When spinel cadmium indium sulfide is calculated with vdW-DF2, the cell parameter a is 11.292 Å. In the lab, CdIn2S4 (Fd-3m) shows a = 10.797 Å (spinel).
When C54 titanium disilicide is calculated with revPBE+D3, the E_f is -0.78 eV per atom. In the lab, it shows a formation enthalpy of -42.9 kcal/mol (orthorhombic).
When Cs2CdGe3S8 in P212121 is calculated with r2SCAN-L, the calculated bandgap is 2.54 eV. In experiments on it, the band gap is 3.38 eV (orthorhombic).
We ran r2SCAN+rVV10 on orthorhombic CaZrO3 in Pnma and found that its cohesive energy E_coh is 7.00 eV per atom.
When ilmenite FeTiO3 in R-3 is calculated with r2SCAN+D3, the Fe spin moment is 3.50 μ_B. As measured, it has an ordered moment of 4 μB (for Fe, approximate, neutron diffraction).
When A15 V3Si in Pm-3n is calculated with vdW-DF-cx, the isotropic modulus of rigidity is 48.1 GPa, the isotropic Young's modulus is 134 GPa, the isotropic Poisson ratio ν is 0.393, the C11 is 246 GPa, the C12 is 191 GPa and the C13 is 191 GPa. In the lab, it shows a Young's modulus of 213 GPa (ultrasonic), a Poisson's ratio of 0.298, a C11 of 233.6 GPa (single crystal, 77 K, ultrasonic) and a C12 of 120.9 GPa (A15, single crystal, 298 K).
We ran RPBE on Cs2ZnSn3Se8 in P2_12_12_1 (remark: it relaxed far from the starting structure) and found that its cell parameter a is 8.113 Å, its b-axis lattice constant is 15.062 Å and its c-axis lattice parameter is 19.380 Å. In the lab, it shows a = 7.815, b = 12.653, c = 18.375 Å (293 K, diffraction, on the paper's own axes).
When B2 ZrCo in Pm-3m is calculated with DFT (LDA), the cell parameter a is 3.105 Å. As measured, ZrCo (Pm-3m) has a = 3.181 Å (CsCl type).
When K2CuIn3Se6 in C2/c is calculated with r2SCAN+D3, the E_f is -0.92 eV per atom.
We ran MS2 on cubic silver orthophosphate and found that its E_f is -1.03 eV per atom. As measured, Ag3PO4 (P-43n) has a formation enthalpy of -990 kJ/mol (cubic, 298 K).
We ran B3LYP on C (carbon) in Fd-3m and found that its cell parameter a is 3.568 Å. Experiment gives it a = 3.57 Å (cubic, 298 K).
We ran PBE+D3 on Ti4Ni2O in Fd-3m and found that its cell parameter a is 11.184 Å. In the lab, Ti4Ni2O (Fd-3m) shows a = 11.328 Å (X-ray and neutron powder diffraction).
We ran B3LYP on ThOSe in P4/nmm and found that its calculated direct gap Eg^dir is 2.25 eV. As measured, ThOSe (P4/nmm) has a band gap of 1.65 eV (single crystal, single-crystal optical absorption).
We ran PBE+D3 on K6Yb3P5S20 in C2/c and found that its E_f is -1.00 eV per atom.
We ran r2SCAN+D3 on ErPt3 in Pm-3m and found that its atomic volume is 16.6 Å³ per atom. When it is measured, the volume is 16.63 Å³/atom (diffraction).
When Li2SO4·H2O in P2_1 is calculated with DFT-HSE06, the cell parameter a is 5.499 Å, the b-axis lattice constant is 4.867 Å, the c-axis lattice parameter is 8.201 Å and the lattice parameter β is 107.35 degrees. As measured, Li2SO4·H2O (P21) has a = 5.448, b = 4.834, c = 8.141 Å (single crystal, 90 K, single-crystal X-ray diffraction, on the paper's own axes).